DFT results

| compound | symmetry | system | experimental value | theory | remark | result |
|---|---|---|---|---|---|---|
| lutetium gallium telluride LuGaTe3 | Cmc2_1, orthorhombic | - | - | rVV10 | - | average volume per atom 33.9 Å^3/atom |
| Ba2CdBi2 intermetallic | Cmc2_1, orthorhombic | - | - | PBEsol | - | ΘD (elastic) 144.9 K |
| C | Fd-3m | +1.5% biaxial strain in the (110) plane | unstrained C (Fd-3m): volume = 5.67 Å³/atom (303 K, diffraction) | PET-OMat-S+D3(BJ) (machine-learned potential) | - | average volume per atom 5.8 Å^3/atom |
| CoNi2Ga intermetallic | P4/mmm, tetragonal | - | - | rVV10 | - | average volume per atom 11.7 Å^3/atom |
| PtAg4Sn intermetallic | C2/m, monoclinic | - | - | HSE06 | without LO-TO splitting | highest Γ-point phonon frequency 174 cm^-1 |
| CaMg6Sc intermetallic | P-6m2, hexagonal | - | - | PBEsol | without LO-TO splitting | highest Γ-point phonon frequency 254 cm^-1 |
| defect chalcopyrite ZnIn2Te4 | - | - | band gap = 1.4 eV (roughly, a direct gap, at an unstated temperature, by optical absorption) | B3LYP | - | calculated Eg 1.97 eV |
| Ba2Pt2Zn intermetallic | R-3m, rhombohedral | - | - | r2SCAN+rVV10 | - | E_f -0.63 eV/atom |
| Ta2SiC | P6_3/mmc, hexagonal | - | - | HSE06 | - | average volume per atom 13.6 Å^3/atom |
| Cd2Zn3S2Se3 | Imm2 | -2.25% uniaxial strain along [010] | - | r2SCAN | - | cell parameter a 4.029 angstrom; lattice parameter b 3.958 angstrom; unit-cell edge length c 29.41 angstrom; calculated density 5.114 g/cm³; average nearest-neighbor distance ⟨dNN⟩ 2.456 angstrom; shortest S nearest-neighbour distance 2.360 angstrom |
| ScPd2CuGa2 | P-3m1 | - | - | r2SCAN | - | density of electronic states g(E) within roughly 0.2 eV on either side of the Fermi level 0.408 states/eV per atom |
| ordered Cs0.5Rb0.5NaZr0.5Ti0.5O3 | Amm2, orthorhombic | - | - | LDA | - | calculated Eg 3.48 eV |
| titanium niobium selenide TiNbSe4 | P2/m, monoclinic | +2% biaxial strain in the (001) plane | - | rVV10 | - | density of electronic states g(E) within roughly 0.2 eV on either side of the Fermi level 0.599 states/eV per atom; strain energy Es 7.056 meV per atom; ⟨σ∥⟩ (tension positive) 2.397 GPa |
| vanadium chromium boride VCr3B8 | P6/mmm, hexagonal | - | - | HSE06 | - | density of electronic states g(E) within roughly 0.4 eV on either side of the Fermi level 0.198 states/eV per atom; spin polarisation of the electronic states near the Fermi level 15.22 %; highest spin moment of any atom 2.421 Bohr magnetons; formation energy referenced to the P6/mmm phases of VB2 and CrB2 2.118 meV per atom |
| cubic CdSe | F-43m, cubic | +2% biaxial strain in the (110) plane | unstrained CdSe (zincblende, F-43m): zone-centre TO phonon = 169 cm⁻¹ (300 K) | r2SCAN | without LO-TO splitting | highest Γ-point phonon frequency 160 cm^-1 |
| strontium zinc platinum germanide SrZn2PtGe | I4mm, tetragonal | on the lattice of SrMg2PtGe | - | PBEsol | - | density of electronic states g(E) within roughly 0.2 eV on either side of the Fermi level 0.503 states/eV per atom; direction-averaged Drude plasma frequency 4.881 eV; basal-plane Drude plasma energy ħω_p 4.331 eV; c-axis Drude plasma frequency 5.828 eV; directionally averaged resistivity–mean free path product 14.01 10⁻¹⁶ Ω m²; in-plane ρλ product 15.86 10⁻¹⁶ Ω m² |